First-principles data

Q: What does PET-OMat-S (machine-learned potential) give for the (10-10) surface of AcN (space group P63mc) (14.7 Å film)?
A: The γ_surf is 0.6 J m-2.

Task: estimate the MACE-MPA-0+D3(BJ) (machine-learned potential) result for the (110) facet of orthorhombic Pt₃Cs₂S₂Se₂ (space group Fmm2) (11.2 Å thin film).
Answer: γ_surf 1.0 J m-2

Q: What does PBEsol give for the neutral nitrogen interstitial (Nᵢ) in B2 nickel monoaluminide (32 atoms per supercell)?
A: The density of states N(E) averaged over approximately EF ± 0.4 eV is 0.398 states/eV per atom.

Q: What does vdW-DF-cx give for a 2D sheet of 2H-tungsten ditelluride (space group P6₃/mmc) (3 layers thick)?
A: The E_vac − E_VBM is 4.8 eV.

Q: What does PBEsol give for trigonal Si₂CGe (space group P3m1)?
A: The a is 3.420 Å and the lattice constant c is 5.923 Å.

Q: What does PBEsol give for a tin dopant on a germanium site (Sn_Ge) (site 1 of 2) in monoclinic Pd₃PtGe₂Si₂ (space group Pm) (doped with 25% tin)?
A: The density of states N(E) averaged over approximately EF ± 0.4 eV is 0.269 states/eV per atom.

Q: What does HSE06 give for the (0001) surface of hexagonal Na3Sb (space group P63/mmc) (9.5 Å film)?
A: The calculated direct gap Eg,dir is 1.158 eV.
Experiment gives Na3Sb (hexagonal, P63/mmc) a band gap of 1.1 eV (n-type photocathode).

Task: estimate the PBE result for rock-salt ZrN (space group Fm-3m).
Answer: density of states N(E) averaged over approximately EF ± 0.4 eV 0.340 states/eV per atom

Q: What does PBEsol give for a neutral vacancy on the platinum sublattice (V_Pt) (site 3 of 3) in orthorhombic Pt₄GeSi₃ (space group Pmn2₁) (32 atoms per supercell)?
A: The density of states N(E) averaged over approximately EF ± 0.4 eV is 0.260 states/eV per atom.

Q: What does HSE06@PBE give for the (110) facet of zinc-blende gallium nitride (9.7 Å thin film)?
A: The calculated direct gap Eg,dir is 2.633 eV.
Experiment gives bulk GaN (zincblende, F-43m) a band gap of 3.3 eV (0 K).

Q: What does PBEsol give for Si substituting for B (next to 4 Hf and 2 Ta) in HfTaB2 (space group P4/mmm) (1 in 16) (remark: doubtful)?
A: The substitution energy E_sub is 1.1 eV.

Q: What does PBE give for the (100) facet of monoclinic scandium indium aluminum nitride Sc₂In₂AlN₅ (space group C2/m) (9.1 Å thin film)?
A: The E_vac − EF is 4.7 eV.

Task: estimate the PBEsol result for a neutral Pt vacancy in SnPtS2Te2 (space group Cm) (24-atom cell).
Answer: mean outward relaxation of the nearest neighbours around the defect -0.122 Å and largest displacement of a host atom 2.062 Å

Q: What does PW91 give for a sheet of GaBi2SbTe6?
A: The E_vac − E_VBM is 5.1 eV.

Task: estimate the PBEsol result for a silver dopant on a lithium site (Ag_Li) in tetragonal lithium hafnium vanadium oxide Li₂HfVO₄ (space group P4/mmm) (doped with 12.5% silver).
Answer: density of states N(E) averaged over approximately EF ± 0.4 eV 0.260 states/eV per atom, spin polarization near the Fermi level 50.40 %, total magnetization of the cell 8.103 μB and largest local magnetic moment (spin contribution) 1.827 μB

Task: estimate the rVV10 result for I substituting for Te in HfZrSe2Te2 (space group P2/m) (1 in 8).
Answer: substitution energy E_sub -0.6 eV

Task: estimate the PBE result for monoclinic cadmium thiogallate (CdGa₂S₄) (space group C2).
Answer: directionally averaged hole effective mass (harmonic mean) 0.513 m_0
Experimentally, CdGa2S4 (I-4) has a hole mass of 0.59 m_e (single crystal, 10 K, analysis of measured exciton spectra).

Task: estimate the PET-OMAD-S (machine-learned potential) result for Ag2GaSn (space group P-6m2).
Answer: average volume per atom 19 A^3/atom

Task: estimate the PBEsol result for FeCoNi (space group C2/m).
Answer: density of states N(E) averaged over approximately EF ± 0.2 eV 0.857 states/eV per atom, spin polarization near the Fermi level -57.90 % and largest local magnetic moment (spin contribution) 2.513 μB

Task: estimate the rSCAN result for the (0001) facet of hcp copper (space group P6₃/mmc) (6.4 Å thin film).
Answer: E_vac − EF 4.9 eV
Experimentally, Cu (phase not stated) has a work function of 4.65 eV (polycrystal or average over low-index faces).

Q: What does r²SCAN+D3(BJ) give for ZnSiN2 (space group P3m1)?
A: The directionally averaged hole effective mass (harmonic mean) is 0.758 m_0.

Q: What does PBE+D3(BJ) give for monoclinic indium gallium selenide InGaSe₂ (space group Cm)?
A: The mean interlayer spacing ⟨d⟩ is 8.152 Å.

Task: estimate the LDA result for the (100) facet of tetragonal strontium zirconium titanium oxide Sr₂ZrTiO₆ (space group I4/m) (11.1 Å thin film).
Answer: E_vac − E_VBM 6.5 eV

Q: What does PBE+D3 give for the (110) facet of chalcopyrite silver gallium sulfide (space group I4̄2d) (4.1 Å thin film) (remark: doubtful: it includes the strain energy of another functional's geometry)?
A: The γ_surf is 0.6 J m-2.